Crystal; Symmetry; Case; observed; Method; Remark; Result
CaSnBi2O8; No. 35; -; -; HSE; doubtful: it includes the strain energy of another functional's geometry; relative energy vs. Cmmm ordering 7.549 meV/atom
Cu3Ag; Pmmn; on the lattice of Cu3In; -; BEEF-vdW; -; density of states N(E) averaged over approximately EF ± 0.2 eV 0.330 states/eV per atom
α-tungsten monocarbide; -; biaxial ε∥ = -0.75%, (11-20) plane; unstrained WC (P-6m2): volume = 10.32 Å³/atom (diffraction); PET-MAD-S 1.6 (machine-learned potential); -; V/N 10.4 Å³/atom
LaY2O4; Cmcm; -; -; HSE; -; density of states N(E) averaged over approximately EF ± 0.4 eV 0.128 states/eV per atom
CsCuBr2I; No. 139; -; -; HSE; doubtful; calculated Eg 0.67 eV
IrMoO5; Pmma; -; -; GGA-PBEsol; without LO-TO splitting; highest optical phonon frequency at Γ 842 cm-1
CuNbMo14; No. 65; -; -; MACE-MPA-0 (machine-learned potential); without LO-TO splitting; highest optical phonon frequency at Γ 236 cm-1
SrTaH7; No. 11; -; -; r²SCAN; doubtful: two programs disagree under PBEsol; conduction-band effective mass 1.93 m0
CdScAu; P-62m; on the lattice of MgScAu; -; r²SCAN; -; "mean nearest-neighbour (NN) spacing 2.806 Å; avg. NN distance at the Cd site (12 neighbors) 3.071 Å"
Ga3AlN3P; No. 160; biaxial ε∥ = -1.5%, (0001) plane; -; GGA-PBEsol; doubtful: the gap is so narrow that the bands may be crossed or inverted; calculated direct band gap 0.066 eV
chalcopyrite AgAlSe2; I-42d; -; -; GGA-PBEsol; -; "C13 54.07 GPa; C33 73.04 GPa; C44 23.04 GPa; Poisson's ratio (Voigt–Reuss–Hill average) 0.366; longitudinal wave speed cL in a polycrystal 4.139 km s⁻¹; polycrystalline transverse sound velocity 1.903 km s⁻¹"
Ni5InCu4Bi2; No. 8; -; -; r²SCAN; -; ΔHf 0.15 eV/atom
C6H5FN2; No. 2; external pressure of 1.5 GPa; -; r²SCAN+D3(BJ); -; "a-axis length 5.719 Å; cell length b 6.675 Å; lattice parameter c 7.695 Å; density ρ 1.617 g/cm³; mean nearest-neighbour (NN) spacing 1.124 Å; minimum first-shell coordination distance d_min of N 1.153 Å"
NiPt3; No. 129; with the lattice vectors of IrPt3; -; GGA-PBEsol; -; "mean nearest-neighbour (NN) spacing 2.666 Å; avg. NN distance at the Ni site (12 neighbors) 2.639 Å"
ordered Mg0.5Hg0.5S; No. 156; -; -; LDA; -; calculated direct band gap 0.891 eV
TiNbWRu3; No. 99; -; -; GGA-PBEsol; -; density of states N(E) averaged over approximately EF ± 0.2 eV 0.894 states/eV per atom
RbCdCl2Br; No. 123; with the lattice vectors of CsCdCl2Br; -; evGW@r²SCAN; -; calculated direct band gap 4.999 eV
Y6Al2O; Fm-3m; -; -; LDA; -; ΔHf -0.94 eV/atom
ordered Ba5N2Se0.5S1.5; No. 1; -; -; GGA-PBEsol; doubtful; static dielectric constant ε0 22.6
SnGeSeTe; Pmmm; -; -; r²SCAN; -; longest Sn–X distance (X = first-shell neighbor) 3.009 Å
Ta3Cr3Ge2; No. 155; -; -; r²SCAN-L; doubtful: it includes the strain energy of another functional's geometry; ΔHf -0.06 eV/atom
NiCr2SnO6; No. 146; +1.5% biaxial (11-20) strain at constant perpendicular cell length; -; SevenNet-l3i5 (machine-learned potential); -; "total energy per atom referenced to zero strain 5.738 meV/atom; mean in-plane stress σ∥ (positive = tensile) 5.485 GPa"
BaCd2P2; No. 164; biaxial ε∥ = +1.5%, (11-20) plane; -; r²SCAN; -; minimum optical phonon frequency ω_min at the Γ point (imaginary modes negative) 67.18 cm-1
ordered NaMg0.5Cd0.5F3; No. 146; -; -; evGW0@r²SCAN; -; calculated direct band gap 9.059 eV
HgCd5S4Te2; No. 156; -; -; GGA-PBEsol; without LO-TO splitting; highest optical phonon frequency at Γ 284 cm-1
Mn5Ni; No. 38; [010] axis strained uniaxially by +1%; -; r²SCAN; -; "longest Mn–X distance (X = first-shell neighbor) 2.501 Å; mean lateral strain ε_lat -0.330 %"
fluorite calcium difluoride; -; [111] axis strained uniaxially by +1%; -; GGA-PBEsol; -; conduction-band effective mass 0.55 m0
ordered CuAl0.5Ga0.5O2; No. 166; -; -; r²SCAN+D3(BJ)-ATM; doubtful; direction-averaged hole mass mh (harmonic mean) 1.981 m0
NaF5; No. 141; external pressure of 5 GPa; -; GW (G₀W₀@r²SCAN); -; "calculated direct band gap 2.185 eV; median photon energy of the optical transitions 2.523 eV"
L21 ZrCo2Al; -; -; -; HSE; -; "density of states N(E) averaged over approximately EF ± 0.4 eV 0.449 states/eV per atom; spin polarization P close to the Fermi level 8.64 %; largest single-site spin moment (m_max) 1.091 μ_B"
magnesium pyrovanadate; No. 2; [010] axis strained uniaxially by +1%; "Mg2V2O7 (triclinic, P-1): a = 4.93, b = 5.42, c = 10.679 Å (powder XRD, on the paper's own axes); unstrained Mg2V2O7 (triclinic, P-1): density = 3.1 g/cm³"; HSE; -; "a-axis length 4.907 Å; cell length b 5.481 Å; lattice parameter c 10.64 Å; density ρ 3.246 g/cm³; mean nearest-neighbour (NN) spacing 1.745 Å; minimum first-shell coordination distance d_min of V 1.616 Å"
orthorhombic zinc silicon nitride; -; +1.8% [100]/[010] shear strain; -; HSE; -; "calculated direct band gap 5.165 eV; median photon energy of the optical transitions 10.64 eV; total energy per atom referenced to zero strain 1.427 meV/atom; shear stress component 2.465 GPa"